Calculated properties

the Wannier-Mott model (on r2SCAN's masses and permittivity) predicts that Tl2SeS (space group Fmmm) (remark: by the Wannier-Mott model) has a theoretical binding energy of the exciton that the optical gap counts of 0.03 eV.

DFT-r2SCAN gives tetragonal BiCuOTe (space group P4/nmm, No. 129) a volume of 19.5 Å³/atom.

DFT-r2SCAN gives tetragonal CdZn3Se4 (cadmium zinc selenide) (space group I-42m, No. 121) a bulk modulus of 61 GPa.

r2SCAN+rVV10 predicts that CdGe3Te4 (space group Pm) has a magnetic moment of 0.00 μB/atom.

DFT-r2SCAN predicts that orthorhombic BaAl2O4 (barium aluminum oxide) (space group P212121, No. 19) has a volume of 14.9 Å³/atom. In the lab, BaAl2O4 (P6322) shows a volume of 14.82 Å³/atom (diffraction).

DFT-r2SCAN predicts that a (100) slab of tetragonal NaGdO2 (sodium gadolinium oxide) (space group I41/amd, No. 141) has a surface energy of 0.78 J/m2.

DFT-HSE06 predicts that Ga4SnSb2Se (space group I-42m) has a theoretical least direct gap of 0.56 eV, a theoretical band gap with spin-orbit coupling of 0.43 eV, a density of 5.35 g/cm³ and an energy above competing phases of 45 meV/atom.

DFT-HSE06 predicts that tetragonal In7VAs8S32 (space group I-4, No. 82) has a theoretical band gap of 2.25 eV.